DFT results

According to PBEsol, monoclinic K2SnBr6 (remark: doubtful: it includes the strain energy of another functional's geometry) has an energy of formation of -1.46 eV/atom. When K2SnBr6 (P21/c) is measured, the formation enthalpy is -1214 kJ/mol (at 298 K, by solution calorimetry).

According to HSE06@PBE, MgPbS2 [Pmmn, orthorhombic] (+1% uniaxial strain along [100]) has a calculated band gap of 1.72 eV.

According to PBE+U, HfSiO4 [C2, monoclinic] (remark: doubtful) has a hole mass (harmonic mean over directions) of 2.074 m_e.

At the PBE level, In7GaP6As2 [Pm, monoclinic] shows an energy of formation of -0.28 eV/atom.

At the RPBE level, SrCaTiMnO6 [Pmmm, orthorhombic] (+0.75% biaxial strain in the (001) plane) shows a largest spin moment on one atom of 2.603 μB.

At the PET-OMat-S (machine-learned potential) level, Ti2S3O [Amm2] (+0.8% uniaxial strain along [010]) shows an energy relative to the unstrained cell of 0.669 meV/atom and a uniaxial stress, positive in tension of 1.521 GPa.

According to PBE+D3(BJ), ReSSe [P-6m2, hexagonal] has a volume of 17.9 Å³/atom.

According to LDA, α-GeSe (-3% biaxial strain in the (100) plane) has a volume of 20.7 Å³/atom. When unstrained GeSe (Pnma) is measured, the volume is 22.91 Å³/atom (diffraction).

According to Stillinger-Weber (force field), Cd3ZnS3Se [R3m, rhombohedral] has a lowest optical phonon at the zone centre (negative if imaginary) of 119.8 cm⁻¹.

At the PBE level, CoNiSi2 [Pmm2, orthorhombic] shows a volume of 11.5 Å³/atom.

At the PBE level, ordered Zr0.5Hf0.5O2 [R-3m, rhombohedral] shows a volume of 11.0 Å³/atom.

At the HSE06 level, BiScSTe2 [R3m, rhombohedral] shows a calculated smallest direct gap of 0.945 eV.

According to PET-OMat-S (machine-learned potential), Al4SbPAs2 [Pm, monoclinic] (-3% biaxial strain in the (001) plane) has an energy relative to the unstrained cell of 20.32 meV/atom and a mean in-plane stress, positive in tension of -4.629 GPa.

At the PBE level, GeSiO4 [Pmmm] shows a volume of 8.9 Å³/atom.

According to LDA, TaMo [Cmmm, orthorhombic] has a density of states within about 0.2 eV of the Fermi level of 0.709 states/eV per atom and a mean Fermi velocity of 6.618 10⁵ m/s.

At the PET-MAD-S 1.6 (machine-learned potential) level, Na2SnBr3I3 [Fmm2, orthorhombic] (remark: without LO-TO splitting) shows a top optical phonon of 208 cm-1.

According to r²SCAN, ScFeS3 [Pm-3m, cubic] (remark: doubtful) has a net moment of 0.57 μB/atom.

According to PBE, T′-phase La2CuO4 (on the lattice of La2PdO4) (remark: doubtful) has a density of states within about 0.2 eV of the Fermi level of 0.182 states/eV per atom.

According to LDA, CsSb [P63/mmc, hexagonal] has a volume of 65.7 Å³/atom. Measurements on CsSb (P212121) find a volume of 46.16 Å³/atom (diffraction).

According to PBE, a sheet of PbSnI4 has an electron affinity of 3.96 eV.

According to WC, CuInSe2 [P-4m2] (+1% biaxial strain in the (001) plane) (remark: without LO-TO splitting) has a top optical phonon of 204 cm-1. Experimentally, unstrained CuInSe2 (I-42d) has a highest zone-centre phonon of 212 cm⁻¹ (unpolarised far-infrared reflectivity).

According to r²SCAN, Y4AsO4Cl [P2/m, monoclinic] (-0.5% uniaxial strain along [010]) has a longest distance from Y to its first shell of neighbours of 2.345 Å and a mean transverse strain of 0.141 %.

At the HSE06@PBE level, SnGe3Si2N8 [Imm2, orthorhombic] (+2% biaxial strain in the (001) plane, other dimensions held) shows a calculated band gap of 3.00 eV.

According to MACE-MPA-0 (machine-learned potential), calcite-type GaBO3 [R-3c, rhombohedral] has a shear modulus (Hill average) of 98.67 GPa, a Young's modulus (Hill average) of 251.2 GPa, an elastic constant C11 of 392.4 GPa, an elastic constant C12 of 145.1 GPa, an elastic constant C13 of 88.92 GPa and an elastic constant C33 of 273.0 GPa.

At the PBE level, Lu2HgS4 [Fd-3m, cubic] shows a volume of 24.7 Å³/atom.

At the PBE level, InAl2Sb3 [P3m1] shows a volume of 32.3 Å³/atom.

According to MACE-MPA-0 (machine-learned potential), an isolated sheet of PdTe2 (-1% biaxial strain in its plane) has an energy relative to the unstrained cell of 1.526 meV/atom and a mean in-plane stress, positive in tension of -0.383 N/m.

According to r²SCAN+rVV10, double perovskite Cs2NaLaCl6 (remark: doubtful: it includes the strain energy of another functional's geometry) has an energy of formation of -2.51 eV/atom. In the lab, Cs2NaLaCl6 (Fm-3m) shows a formation enthalpy of -2391 kJ/mol, or -2.478 eV/atom (ideal cryolite (elpasolite), cubic, single crystal, 298 K, solution calorimetry with thermochemical cycle).

At the PBEsol level, ZrWO5 [I4mm, tetragonal] (remark: doubtful) shows a hole mass (harmonic mean over directions) of 1.497 m_e.

At the PW91 level, ordered Sc0.5In0.5N [R-3m, rhombohedral] shows a calculated smallest direct gap of 2.175 eV.

At the PBE+D3(BJ) level, WReS2Se2 [P-6m2, hexagonal] (at 2 GPa) shows a change in volume of -3.523 %.

According to HSEsol, InGaPAs [P3m1, trigonal] has a calculated smallest direct gap of 1.218 eV.